DFT results

ScPb2SbO6 in Fm-3m
functional: PBEsol
m$_{e}$*: 0.29 mₑ

full-Heusler TiRh$_{2}$Mn
functional: PBEsol
remark: without LO-TO splitting
highest Γ-point phonon frequency: 240 cm^-1

SbNbS4 in P-6m2
functional: LDA
compression modulus: 61 GPa

AsBrCu2 in P3m1, #156, under uniaxial strain of +3% in the [11-20] direction
functional: PBEsol
mean lateral strain ε$_{lat}$: -1.221 %

ilmenite-type BiNaO$_{3}$
functional: LDA
calculated minimum vertical band gap: 1.170 eV

WMoSe4 in Pmmn, -1% uniaxial strain along [010]
functional: HSE06+D3(BJ)-ATM
calculated VBM–CBM gap: 1.2 eV
experiment: Mo0.5W0.5Se2 (monolayer, P63/mmc): optical gap 1.65 eV (monolayer, 12 K, photoluminescence)

tetragonal Al$_{6}$VZr in P4/mmm
functional: MACE-MPA-0 (machine-learned potential)
cell volume per atom: 16 Å^3/atom

monoclinic Al$_{6}$CuNi$_{3}$Co$_{2}$ in Cm
functional: EAM (force field)
remark: without LO-TO splitting
highest Γ-point phonon frequency: 313 cm^-1

monoclinic VTiO$_{4}$ in P2$_{1}$/c, -2.4% strain applied along the [100] axis
functional: PBEsol
density of electronic states g(E) within roughly 0.4 eV on either side of the Fermi level: 0.428 states/eV per atom
spin polarisation near the Fermi level: 85.62 %
largest local magnetic moment (spin contribution): 0.739 μ_B

hexagonal AlNb$_{3}$C$_{2}$ in P6$_{3}$/mmc, -1.5% strain applied along the [0001] axis
functional: PBE+SOC
density of electronic states g(E) within roughly 0.4 eV on either side of the Fermi level: 0.305 states/eV per atom

tetragonal AlTa in P4/mmm
functional: r2SCAN
cell volume per atom: 17 Å^3/atom

Sc3BSn in Pm-3m
functional: PBEsol
cell volume per atom: 19 Å^3/atom
experiment: volume 19.10 Å³/atom (diffraction)

MnB2 in P6/mmm
functional: CHGNet 0.3.0 (machine-learned potential)
remark: not the ground state
lowest Γ-point phonon frequency excluding acoustic modes (imaginary reported as negative): 99.82 cm^-1

δ-MoN in P6$_{3}$mc, ε$_{biax}$ = -0.75% in the (0001) plane
functional: PBEsol
calculated VBM–CBM gap: 0.0 eV
experiment: unstrained MoN (P63mc): band gap 0 eV (a metal, no gap)

trigonal NiCrSTe in P3m1
functional: PBE
remark: doubtful: it includes the strain energy of another functional's geometry
formation energy per atom: 0.0 eV per atom

trigonal SnSi$_{5}$ in P3m1, ε$_{biax}$ = +1% in the (0001) plane, all other strains zero
functional: mBJ
calculated VBM–CBM gap: 0.7 eV

hexagonal ReZrS$_{2}$Te$_{2}$ in P$\bar{6}$m2
functional: r2SCAN+D3(BJ)
remark: doubtful: it includes the strain energy of another functional's geometry
formation energy per atom: -0.5 eV per atom

tetragonal Mo$_{2}$N, ε$_{biax}$ = +2.4% in the (001) plane
functional: LDA
calculated VBM–CBM gap: 0.0 eV
experiment: unstrained Mo2N (phase not stated): band gap 0 eV (a metal, no gap)

trigonal AlScYN$_{3}$ in P3m1
functional: r2SCAN+D3(BJ)
m$_{h}$* (harmonic average over directions): 0.435 mₑ
G$_{H}$: 127.0 GPa
Young's modulus (Voigt–Reuss–Hill average): 317.0 GPa
stiffness matrix element C11: 383.5 GPa
stiffness matrix element C12: 138.7 GPa

trigonal B$_{3}$PSb$_{2}$ in P3m1, ε$_{biax}$ = +2% in the (0001) plane
functional: HSE06+D3(BJ)
calculated minimum vertical band gap: 1.357 eV

hexagonal Na$_{6}$SiS in P$\bar{6}$m2
functional: PET-OMat-S (machine-learned potential)
compression modulus: 19 GPa

hexagonal AlLuO$_{3}$ in P6$_{3}$/mmc
functional: PBE
cell volume per atom: 12 Å^3/atom

rock-salt BaSe in Fm-3m, at 1 GPa
functional: HSE06@PBE
calculated VBM–CBM gap: 2.8 eV
experiment: BaSe (Fm-3m) at ambient pressure: band gap 3.7 eV

PbHgTe2 in P3m1
functional: rVV10
remark: without LO-TO splitting
highest Γ-point phonon frequency: 127 cm^-1

InGa2AlSb4 in Cm
functional: LDA
remark: without LO-TO splitting
highest Γ-point phonon frequency: 317 cm^-1

monoclinic BiSb$_{3}$Te$_{6}$ in Cm, ε$_{biax}$ = +3% in the (100) plane, all other strains zero
functional: LDA
calculated VBM–CBM gap: 0.0 eV
experiment: unstrained BiSb3Te6 (alloy, R-3m): band gap 0.17 eV (FTIR absorption edge)

Hf3ZrN4 in C2/m, +1.5% uniaxial strain along [010]
functional: PBEsol
cell volume per atom: 12 Å^3/atom

B2NAs in C2/m, -1% biaxial strain in the (001) plane
functional: GFN1-xTB (tight binding)
cell volume per atom: 10 Å^3/atom

β-HgS
functional: PBEsol
compression modulus: 60 GPa
experiment: HgS (cinnabar, P3121): bulk modulus 19.4 GPa (powder, compressibility data)

body-centered cubic Ta
functional: EAM (force field)
cell volume per atom: 18 Å^3/atom
experiment: volume 18.06 Å³/atom (diffraction)

trigonal ZnCd$_{2}$SeTe$_{2}$ in P3m1
functional: r2SCAN
calculated VBM–CBM gap: 0.9 eV

orthorhombic SiMoN$_{2}$F$_{4}$ in Amm2
functional: GLLB-SC
calculated minimum vertical band gap: 3.921 eV